DFT results

LiSr2CuO4 in P4/mmm
functional: PBEsol
B0: 102 GPa

RbMg4Sb3 in P4/mmm
functional: HSE06
electron effective mass: 0.36 m0

HgLiRbF6 in P312
functional: HSE03
remark: without LO-TO splitting
highest optical phonon frequency at Γ: 465 cm⁻¹

TiPdNiAl in F-43m
functional: LDA
E_form: -0.69 eV per atom

Ti2Mg2SrO7 in Imm2
functional: HSE06
calculated minimum direct band gap: 4.705 eV

Mn2As in P4/nmm
functional: PBEsol+DMFT
calculated bandgap: 0.00 eV

Pt2SeS in Fmmm, [100] axis strained uniaxially by -0.75%
functional: r²SCAN
energy relative to the unstrained structure: 0.503 meV atom⁻¹
uniaxial tensile stress (negative in compression): -1.069 GPa

VAlO4 in F-43m
functional: PBEsol
shear modulus (VRH average): 22.87 GPa
Young's modulus E in the Hill approximation: 63.76 GPa
elastic stiffness constant C11: 118.8 GPa
elastic stiffness constant C12: 90.57 GPa
elastic stiffness constant C44: 31.63 GPa

SnAlAgS4 in I-4
functional: r²SCAN+rVV10
remark: doubtful: it includes the strain energy of another functional's geometry
E_form: -0.75 eV per atom

SnWS4 in P1
functional: r²SCAN+rVV10
average DOS within approximately ±0.4 eV of the Fermi level: 0.321 states/eV per atom

Fe8Sb3As in I4mm
functional: SevenNet-l3i5 (machine-learned potential)
mean atomic volume: 15.2 Å^3/atom

Zr2GeSi2 in C2/c
functional: LDA
average DOS within approximately ±0.2 eV of the Fermi level: 0.339 states/eV per atom

WB in P21/m
functional: LDA
mean atomic volume: 10.1 Å^3/atom
experimental value: WB (I41/amd): volume 10.27 Å³/atom (diffraction)

ZnRh2B2 in I4/mmm
functional: PBEsol
E_form: -0.36 eV per atom

Bi3In4Sb in P-43m
functional: HSE06
calculated bandgap: 0.00 eV

MnFe2Co3 in P4/mmm, -2.4% biaxial strain in the (110) plane
functional: HISS
calculated bandgap: 0.00 eV

Zr2Hf2Se3S2Te3 in Pm
functional: r²SCAN+D3(BJ)-ATM
average DOS within approximately ±0.4 eV of the Fermi level: 0.146 states/eV per atom

NbTl2NaSe4 in I-42m
functional: TPSS
mean atomic volume: 29.6 Å^3/atom

Ge4SnSSe4 in R3m, [1-100] axis strained uniaxially by +1.5%
functional: PET-MAD-S 1.6 (machine-learned potential)
remark: without LO-TO splitting
highest optical phonon frequency at Γ: 256 cm⁻¹

AsPO2F6 in P-1, at 4 GPa
functional: HSE06+D3(BJ)
calculated minimum direct band gap: 7.584 eV

BaSiCl4F2 in I4/mmm
functional: MS-PBEl
calculated bandgap: 4.57 eV

In2BiTe in R-3m
functional: r²SCAN
remark: without LO-TO splitting
highest optical phonon frequency at Γ: 113 cm⁻¹

InGa3As3N in Pm
functional: PET-OMat-S (machine-learned potential)
remark: without LO-TO splitting
highest optical phonon frequency at Γ: 519 cm⁻¹

CdFeCs2C6N6 in Fm-3m
functional: PBEsol
remark: without LO-TO splitting
highest optical phonon frequency at Γ: 2182 cm⁻¹

Al2NiY in Cmcm
functional: HISS
calculated bandgap: 0.00 eV

NiPd5GeSi2 in Amm2
functional: PBEsol
E_form: -0.65 eV per atom

BiNiPd in P-62m
functional: PBEsol
remark: doubtful
average DOS within approximately ±0.2 eV of the Fermi level: 0.481 states/eV per atom

MgTl2Cl4 in C2/m
functional: PBEsol
one-third of the trace of the high-frequency dielectric tensor: 4.108
orientationally averaged refractive index in the long-wavelength limit: 2.027

Ru5Mo in P-62m
functional: r²SCAN
mean atomic volume: 13.8 Å^3/atom

Cu2Ta3 in I4/mmm
functional: r²SCAN
average DOS within approximately ±0.2 eV of the Fermi level: 0.526 states/eV per atom
unscreened plasma energy averaged over polarisation directions: 4.571 eV
ħω_p,ab: 5.294 eV
⟨ρλ⟩ (orientational average): 11.72 10⁻¹⁶ Ω m²
resistivity–mean free path product in the basal plane: 8.786 10⁻¹⁶ Ω m²
ρλ product along [001]: 35.24 10⁻¹⁶ Ω m²

NiCo2Si3P6 in C2
functional: MACE-MPA-0 (machine-learned potential)
shear modulus (VRH average): 23.78 GPa
Young's modulus E in the Hill approximation: 65.65 GPa
maximum zone-centre phonon frequency ω_max of the modelled cell: 363.3 cm⁻¹
mixing energy relative to NiSiP2 and CoSiP2 in the P-4m2 structure: -2.780 meV atom⁻¹
Poisson's ratio (Voigt–Reuss–Hill average): 0.381
longitudinal wave velocity of the polycrystalline aggregate: 5.731 km s⁻¹

Na3InP2 in Ibam, -3% biaxial strain in the (001) plane, other dimensions held
functional: LDA
calculated bandgap: 0.80 eV
experimental value: unstrained Na3InP2 (P21/c): band gap 1.37 eV (powder, UV-Vis reflectance)